First-principles data

crystal; space group; case; functional; remark; result; experiment
AlGa4As5; Cm, #8; -; PET-OMat-S (machine-learned potential); without LO-TO splitting; highest zone-center phonon 348 cm⁻¹; -
α-quartz GeO2; P3221, #154; -; HSE06@PBE; -; calculated smallest direct gap 5.133 eV; band gap = 6.6 eV (hexagonal, quartz type)
TiS3; P21/m; sheet, 2 layers; PBEsol; -; electron affinity 5.21 eV; -
Ru2CoCuAl2; Cmmm; (100) surface, 6.2 Å film; PBE; -; "density of states within about 0.2 eV of the Fermi level 1.164 states/eV per atom; spin polarisation near the Fermi level -24.35 %; largest spin moment on one atom 1.552 μB"; -
ZnTe; F-43m; -; MACE-MPA-0 (machine-learned potential); -; volume 29.9 Å³ per atom; volume = 28.08 Å³/atom (diffraction)
hcp Ag; P63/mmc, #194; Ge at a substitutional site (Ge_{Ag}), 1 in 36; r²SCAN+D3(BJ); doubtful: it includes the strain energy of another functional's geometry; substitution energy 0.26 eV; -
Sn2InAu; -; (110)-oriented slab, about 7 Å thick (on the ordered crystal's own axes), with Ag for the outermost In; PBEsol; doubtful; density of states within about 0.2 eV of the Fermi level 0.483 states/eV per atom; -
SnNi (110); Pnma, #62; 9.6 Å film; LDA; -; density of states within about 0.2 eV of the Fermi level 0.513 states/eV per atom; -